Simulation summary

r²SCAN, from the Fermi surface gives Ag2Ti in P-3m1 a mean plasma energy ħω_p from r²SCAN of 5.00 eV. r²SCAN+rVV10 predicts that ZnSi2S in R3m (temperature: 300) has a lattice thermal conductivity along the most conductive direction at 300 K (BTE, r2SCAN) of 22.58 W/(m K), an isotopically pure average lattice thermal conductivity at 300 K (r2SCAN, BTE) of 22.28 W/(m K), a 4-phonon to total scattering rate ratio for heat-carrying modes (phonon BTE, r2SCAN, 300 K) of 8.4 %, a phonon mean free path at 50% cumulative lattice thermal conductivity at 300 K (BTE, r2SCAN) of 88.7 nm, a phononic thermal conductivity κph parallel to the crystallographic a axis at 300 K from the BTE at the r2SCAN level of 22.58 W/(m K) and a κph(300 K) parallel to b from the Peierls–Boltzmann equation at the r²SCAN level of 22.58 W/(m K). r²SCAN predicts that Ti2CN in R-3m has a modulus of elasticity in shear of 208 GPa and a Young's modulus of 501 GPa. Experiment gives Ti2CN (alloy, Fm-3m) a Young's modulus of 430 GPa (sound velocity). r²SCAN+rVV10 gives BeKP3O9 in P212121 a volume of 13.5 Å³/atom. Experiment gives it a volume of 13.77 Å³/atom (diffraction). r²SCAN+rVV10 predicts that RhLaS3 in Pnma has a magnetization M of 0.00 μB/atom. HSE predicts that IrGaSi6 in R-3 (wavelength: 193) has a 193 nm refractive index calculated with the HSE06 hybrid functional of 1.46 and a HSE06 birefringence at 193 nm of 0.057. r²SCAN+rVV10 predicts that GaSO3Cl2F in P-1 has a heat of formation of -1.53 eV/atom. phonons alone in PBEsol, with the spins held in order, at 300 K predicts that HoMn6Ge6 in P6/mmm has a phonon-limited electron mean free path at 300 K of 9.0 nm and an electron-phonon resistivity ρe-ph at T = 300 K of 72.08 micro-ohm cm. r²SCAN predicts that Zn2Ir3OsTa2 in P42/nnm has a volume of 14.8 Å³/atom. r²SCAN gives Al4Ge3O12 in C2/m (temperature: 300) a lattice thermal conductivity along the most conductive direction at 300 K (BTE, r2SCAN) of 36.70 W/(m K), an isotopically pure average lattice thermal conductivity at 300 K (r2SCAN, BTE) of 23.81 W/(m K), a 4-phonon to total scattering rate ratio for heat-carrying modes (phonon BTE, r2SCAN, 300 K) of 2.3 %, a phonon mean free path at 50% cumulative lattice thermal conductivity at 300 K (BTE, r2SCAN) of 61.6 nm, a phononic thermal conductivity κph parallel to the crystallographic a axis at 300 K from the BTE at the r2SCAN level of 17.12 W/(m K) and a κph(300 K) parallel to b from the Peierls–Boltzmann equation at the r²SCAN level of 36.70 W/(m K). r²SCAN predicts that the (112) face of TaIrCsO6 in Imma (remark: perhaps lowered by a distortion) has a surface energy of 0.91 J m-2. Boltzmann equation in r²SCAN gives MoMg2O4 in Fd-3m (temperature: 300) a mean phonon Γ/ω at 300 K (r2SCAN BTE) of 2.07 % and a proportion of κL due to wave-like phonon tunnelling at 300 K (Boltzmann equation, r2SCAN) of 8.70 %.